Crystal  Symmetry  System  expt.  Functional  Remark  Result
PbGe  F-43m  -  -  DFT-PBE  -  N(E) within ~0.2 eV of EF 0.200 states/eV per atom; mean Fermi velocity ⟨vF⟩ 7.896 10⁵ m/s
C15 Laves phase BaPd2  Fd-3m  -  -  WC+U  doubtful  N(E) within ~0.2 eV of EF 0.221 states/eV per atom
InCrCN  P4/mmm  on the lattice of InTiCN  -  PW91  -  N(E) within ~0.2 eV of EF 0.498 states/eV per atom; mean Fermi velocity ⟨vF⟩ 3.767 10⁵ m/s; spin polarization around the Fermi energy 64.19 %; largest local spin magnetic moment μ_spin 2.722 μB
Ca2HfRuO6  I4/m, no. 87  on the lattice of Sr2HfRuO6  -  DFT (LDA)  -  N(E) within ~0.2 eV of EF 0.308 states/eV per atom; spin polarization around the Fermi energy -89.17 %; largest local spin magnetic moment μ_spin 1.343 μB
FeVO4 (iron vanadate)  Cmmm, no. 65  at 15 GPa  FeVO4 (P-1) at ambient pressure: ordered moment 4.51 μB (for Fe, the largest of three sites, along the ellipse's major axis, at 2 K, by neutron diffraction)  DFT-PBEsol  -  N(E) within ~0.2 eV of EF 0.654 states/eV per atom; spin polarization around the Fermi energy -64.92 %; largest local spin magnetic moment μ_spin 1.335 μB
TiTaN2  I41/amd, no. 141  -  -  DFT (r2SCAN)  -  N(E) within ~0.2 eV of EF 0.419 states/eV per atom; structural energy difference relative to the R-3m form -10.23 meV per atom
ZrPt2NiSi4  Pm, no. 6  -1.2% uniaxial strain along [001]  -  DFT (r2SCAN)  -  N(E) within ~0.2 eV of EF 0.484 states/eV per atom
CoPdGeSi  Pmn21  on the lattice of CoNiGeSi  -  DFT-PBEsol  -  N(E) within ~0.2 eV of EF 0.270 states/eV per atom
FeNiB2  Imma, no. 74  +4.5% biaxial strain in the (001) plane  -  DFT (LDA)  -  N(E) within ~0.2 eV of EF 0.571 states/eV per atom; spin polarization around the Fermi energy -42.78 %; largest local spin magnetic moment μ_spin 0.727 μB
ordered Sn0.1Ge0.9  Imm2, no. 44  +1.6% uniaxial strain along [001]  -  DFT (LDA)  -  N(E) within ~0.2 eV of EF 0.031 states/eV per atom; energy difference ΔE with respect to the unstrained lattice 1.608 meV per atom; uniaxial stress (+ tensile, − compressive) 1.355 GPa
VWSSe3  P3m1, no. 156  -  -  DFT (LDA)  -  N(E) within ~0.2 eV of EF 0.431 states/eV per atom; spin polarization around the Fermi energy -11.60 %; largest local spin magnetic moment μ_spin 0.494 μB
ZrPb3C4  Pm, no. 6  at 3 GPa  -  rev-vdW-DF2  -  N(E) within ~0.2 eV of EF 0.264 states/eV per atom
TiTaRuAl  P4mm  -  -  DFT (LDA)  -  N(E) within ~0.2 eV of EF 1.093 states/eV per atom; mean Fermi velocity ⟨vF⟩ 2.573 10⁵ m/s
PtCoNi2B2  Fmm2, no. 42  on the lattice of MnCoNi2B2  -  DFT-PBEsol  -  N(E) within ~0.2 eV of EF 0.592 states/eV per atom; spin polarization around the Fermi energy 2.95 %; largest local spin magnetic moment μ_spin 0.632 μB
TaSiC2  P3m1, no. 156  -  -  rSCAN  -  N(E) within ~0.2 eV of EF 0.454 states/eV per atom; mean Fermi velocity ⟨vF⟩ 3.382 10⁵ m/s
ordered Ge0.125Si0.875  R3, no. 146  +0.8% biaxial strain in the (0001) plane  -  DFT (r2SCAN)  doubtful  N(E) within ~0.2 eV of EF 0.050 states/eV per atom
Nb3Ge (niobium-germanium)  Pm-3n, no. 223  on the lattice of V3Ge  -  DFT (r2SCAN)  -  N(E) within ~0.2 eV of EF 0.970 states/eV per atom
SrZn2Ge2  I4/mmm, no. 139  at 1.5 GPa  -  DFT-PBEsol  -  N(E) within ~0.2 eV of EF 0.232 states/eV per atom
MnCuSSe  -  sheet  -  WC  not the ground state  N(E) within ~0.2 eV of EF 0.556 states/eV per atom; spin polarization around the Fermi energy 97.79 %; largest local spin magnetic moment μ_spin 3.373 μB
TaNbN  P4/nmm, no. 129  -  -  r2SCAN+rVV10  -  N(E) within ~0.2 eV of EF 0.546 states/eV per atom
ZrZn2Ge  P4/mmm, no. 123  -  -  DFT-PBE  -  N(E) within ~0.2 eV of EF 0.347 states/eV per atom; mean Fermi velocity ⟨vF⟩ 6.877 10⁵ m/s
HfZr2CN2  P3m1, no. 156  -1% biaxial strain in the (11-20) plane  -  LAK  -  N(E) within ~0.2 eV of EF 0.273 states/eV per atom
PdCuPtSn  F-43m, no. 216  at 5 GPa  -  DFT-PBEsol  -  N(E) within ~0.2 eV of EF 0.369 states/eV per atom; mean Fermi velocity ⟨vF⟩ 9.652 10⁵ m/s
TiVO4  Cmmm, no. 65  -2% uniaxial strain along [001]  -  DFT-PBE  -  N(E) within ~0.2 eV of EF 0.439 states/eV per atom; spin polarization around the Fermi energy 98.14 %; largest local spin magnetic moment μ_spin 0.760 μB; energy difference ΔE with respect to the unstrained lattice 5.089 meV per atom; uniaxial stress (+ tensile, − compressive) -7.992 GPa
Ta2VCN2  Pm  -  -  WC  -  N(E) within ~0.2 eV of EF 0.279 states/eV per atom
ordered NiGe0.5Si0.5  P21/m, no. 11  +0.8% biaxial strain in the (100) plane  -  DFT (LDA)  -  N(E) within ~0.2 eV of EF 0.299 states/eV per atom
CsKAgAuCl6  F-43m, no. 216  -  -  r2SCAN+rVV10  -  N(E) within ~0.2 eV of EF 0.218 states/eV per atom
delta2-molybdenum mononitride  -  -1.2% uniaxial strain along [0001]  -  DFT (r2SCAN)  -  N(E) within ~0.2 eV of EF 0.443 states/eV per atom; mean Fermi velocity ⟨vF⟩ 7.195 10⁵ m/s
VMoTe4  P2/m, no. 10  -  -  DFT-PBEsol  -  N(E) within ~0.2 eV of EF 0.592 states/eV per atom
TaW2N3  R32, no. 155  +3% biaxial strain in the (0001) plane  -  DFT (r2SCAN)  -  N(E) within ~0.2 eV of EF 0.471 states/eV per atom; energy difference ΔE with respect to the unstrained lattice 37.13 meV per atom; average in-plane normal stress (+ tensile, − compressive) 18.30 GPa
LaTiO2Se  P4/mmm, no. 123  on the lattice of LaTiO2S  -  WC  -  N(E) within ~0.2 eV of EF 0.367 states/eV per atom
Nb2Ru4CuAl3  Amm2, no. 38  -1.6% biaxial strain in the (010) plane  -  DFT (r2SCAN)  -  N(E) within ~0.2 eV of EF 0.514 states/eV per atom; energy difference ΔE with respect to the unstrained lattice 8.580 meV per atom; average in-plane normal stress (+ tensile, − compressive) -6.075 GPa